With r2SCAN with spin-orbit coupling, by independent particles and with the shift to HSE06's gap, where absorption reaches 1 per μm, we obtain for tetragonal cadmium diphosphide (r2SCAN-optimized structure) (remark: by direct transitions alone, 0.29 eV above the indirect gap) a calculated optical gap of 2.42 eV. In the lab, CdP2 (P43212) shows a band gap of 2.02 eV (single crystal, 293 K).

Calculations on lithium gallium selenide (LiGaSe2) (Pna2_1, #33) (r2SCAN-optimized structure) with G0W0 from r2SCAN, plus r2SCAN's shift by spin-orbit coupling yield a calculated least direct gap of 3.68 eV. In the lab, it shows a band gap of 3.66 eV (at 80 K, from the optical absorption edge, on a single crystal).

Calculations on CePt2 (Fd-3m) with r2SCAN+D4 yield a spin moment of Ce of 1.00 μB.

With vdW-DF2, we obtain for omeiite (OsAs2) a calculated band gap of 0.25 eV. In the lab, it shows an optical gap of 0.9 eV (298 K, diffuse reflectance).

With vdW-DF3-opt2, we obtain for gadolinium arsenide (GdAs) (Fm-3m, #225) an energy of formation of -1.58 eV/atom. When it is measured, the formation enthalpy is -74.4 kcal/mol (NaCl structure).

Calculations on NaVSi2O6 (C2/c) with r2SCAN0 yield a calculated band gap of 4.76 eV.

Calculations on C14 NbMn2 with revPBE+D3 yield a volume of 12.8 Å³/atom.

With PBE+D3, we obtain for LiMgVO4 (Cmcm, #63) a calculated least direct gap of 3.54 eV. In experiments on it, the band gap is 3.43 eV (powder, UV-Vis diffuse reflectance).

Calculations on chalcopyrite AgFeSe2 (I-42d) with vdW-DF2 yield an energy of formation of -0.26 eV/atom.

With vdW-DF-cx, we obtain for orthorhombic CuFe2S3 (remark: in its own antiferromagnetic order) a net moment of 0.00 μB/atom.

Calculations on ReO3-type scandium fluoride with r2SCAN (remark: of the electrons alone, at long wavelengths) yield a refractive index of 1.46 and a birefringence of 0.000. Experiment gives it a refractive index of 1.401 (at 589 nm).

With revPBE+D3, we obtain for Pb2VO2(SeO3)2Cl (P2_1, #4) (remark: D3 may have made this false) a volume of 16.0 Å³/atom. Experimentally, it has a volume of 15.75 Å³/atom (293 K, diffraction).

Calculations on 1T-PtS2 (P-3m1) with r2SCAN-L yield a lattice constant a of 3.564 Å and a lattice constant c of 5.570 Å. Experiment gives it a = 3.543, c = 5.039 Å (Cd(OH)2 type, 293 K, X-ray powder diffraction).

With HSEsol, we obtain for barium titanium germanate (Ba2TiGe2O8) (Cmm2, #35) (remark: of the electrons alone, at long wavelengths) a refractive index of 1.78 and a birefringence of 0.0146.

With SCAN, we obtain for B1 lanthanum monosulfide a volume of 25.4 Å³/atom. When it is measured, the volume is 24.24 Å³/atom (diffraction).

With r2SCAN+rVV10, we obtain for TlBiTe2 (R-3m) a lattice constant a of 4.522 Å and a lattice constant c of 23.504 Å. As measured, TlBiTe2 (R-3m) has a = 4.526, c = 23.116 Å (CsCl2I type).

Calculations on α-sodium hexafluoroaluminate with OFR2 yield a lattice constant a of 5.358 Å, a lattice constant b of 5.583 Å, a lattice constant c of 9.353 Å and a cell angle β of 124.62 degrees. In the lab, Na3AlF6 (P21/c) shows a = 5.392, b = 5.601, c = 7.756 Å (monoclinic alpha phase, powder, 5 K, P21/n setting, neutron diffraction, on the paper's own axes).

With vdW-DF-cx, we obtain for KYbW2O8 (C2/c) a lattice constant a of 10.603 Å, a lattice constant b of 10.290 Å, a lattice constant c of 7.472 Å and a cell angle β of 130.52 degrees.

Calculations on α-Ti (P63/mmc) with r2SCANh yield a volume of 17.2 Å³/atom. In experiments on it, the volume is 17.64 Å³/atom (diffraction).

With r2SCAN0, we obtain for spinel CdCr2S4 (Fd-3m) a calculated least direct gap of 3.19 eV.

With vdW-DF3-opt2, we obtain for Mg2Si (Fm-3m) an energy of formation of -0.17 eV/atom. Experiment gives it a formation enthalpy of -67 kJ/mol.

Calculations on pyrite-type nickel disulfide with revPBE+D3 (remark: D3 may have made this false; in its own antiferromagnetic order) yield a net moment of 0.00 μB/atom.

With LAK, we obtain for YAG (Y3Al5O12) (Ia-3d) a longitudinal speed of sound of 8.70 km/s, a transverse speed of sound of 5.06 km/s and a Debye temperature of 751 K. Measurements on it find a longitudinal speed of sound of 8.56 km/s (garnet), a transverse speed of sound of 5.03 km/s (garnet, single crystal) and a Debye temperature of 747 K (garnet, from elastic constants).

Calculations on K2EuSiSe5 (P21/c) with revPBE yield a spin moment of Eu of 6.83 μB.